DFT results

N12-SX predicts that the (10$\bar{1}$0) face of alpha-O$_{3}$U (space group P$\bar{3}$m1, No. 164) (slab thickness = 19.5 Å) (remark: doubtful: the step to a band edge, which was taken from another method's bands, may not hold here) has a calculated band gap of 3.64 eV. In experiments on O3U (P-3m1), the band gap is 2.26 eV (film, UV-vis spectroscopy). rVV10 predicts that PdTa$_{4}$ (space group P$\bar{1}$, No. 2) has a calculated band gap of 0.00 eV. r2SCAN predicts that the (11$\bar{2}$0) face of Hf$_{2}$InN (space group R3m, No. 160) (slab thickness = 8.0 Å) has a calculated band gap of 0.00 eV. PBEsol gives Co$_{2}$Hf$_{4}$SbSn (space group P$\bar{1}$, No. 2) a calculated band gap of 0.00 eV. HSE06 predicts that the (010) face of CoSn$_{4}$ (space group Ccce, No. 68) (slab thickness = 5.7 Å) has a calculated band gap of 0.00 eV. TASK predicts that a two-dimensional crystal of AgCF$_{3}$O$_{3}$S (space group R$\bar{3}$, No. 148) (layer count 1) has a calculated band gap of 4.21 eV. r2SCAN gives the (10$\bar{1}$0) face of Mo$_{7}$Ta (space group R$\bar{3}$m, No. 166) (slab thickness = 3.9 Å) a calculated band gap of 0.00 eV. r²SCAN+rVV10 predicts that the (110) face of Ba$_{2}$Nb$_{2}$O$_{7}$ (space group C2/m, No. 12) (slab thickness = 12.4 Å) has a calculated band gap of 4.58 eV. HSE06 predicts that the (110) face of MgO$_{2}$ (space group Pa$\bar{3}$, No. 205) (slab thickness = 6.8 Å) has a calculated band gap of 4.30 eV. When MgO2 (Pa-3) is measured, the optical gap is 4.41 eV (nanostructure, UV-Vis absorption). HSE06 gives BaIrO$_{6}$Pd (space group P312, No. 149) (remark: doubtful) a calculated band gap of 1.47 eV. PBEsol gives Sc4AsS3 (space group Cmmm) a calculated band gap of 0.00 eV. PBEsol+D3(BJ) gives Al$_{2}$Br$_{6}$Sn (space group R3, No. 146) a calculated band gap of 2.22 eV.